DFT results

* VMn2Si [Fm-3m], at 7.5 GPa: HISS cell volume per atom 10.5 A^3/atom
* Cd1 Se1 Te1 Zn1 [R3m], +0.8% biaxial strain in the (10-10) plane: PET-OMAD-S (machine-learned potential) cell volume per atom 28.3 A^3/atom
* CdO (cadmium monoxide) [Fm-3m]: rMS-RPBEl cell volume per atom 13.6 A^3/atom; vs lab value: volume 12.95 Å³/atom (diffraction)
* As1 Ca1 Cl1 Hg1 [R-3m]: r2SCAN+D4 cell volume per atom 24.9 A^3/atom
* Cu1 In1 La1 Sr1 [F-43m]: r2SCAN meta-GGA cell volume per atom 29.1 A^3/atom
* Co1 O2 Pt1 [R-3m], +1.5% biaxial strain in the (10-10) plane: r2SCAN+SOC cell volume per atom 10.4 A^3/atom
* Al1 Na1 S2 [P-4m2]: GAM cell volume per atom 23.1 A^3/atom
* AgLiHgSiS4 [I-4]: DFT (PBEsol) cell volume per atom 20.9 A^3/atom
* CuAlSe2 [P42/m], +1.5% biaxial strain in the (001) plane: MACE-MPA-0 (machine-learned potential) cell volume per atom 27.8 A^3/atom; vs lab value: unstrained CuAlSe2 (I-42d): volume 21.54 Å³/atom (diffraction)
* Ag2 Ca1 Sr1 [P4/mmm]: DFT (PBEsol) cell volume per atom 26.2 A^3/atom
* Hf3 Nb1 Ru2 [I-4m2]: HISS cell volume per atom 18.0 A^3/atom
* Ge1 Si5 Sn4 [I-4m2], at 2 GPa: PBEsol+D3(BJ) cell volume per atom 24.7 A^3/atom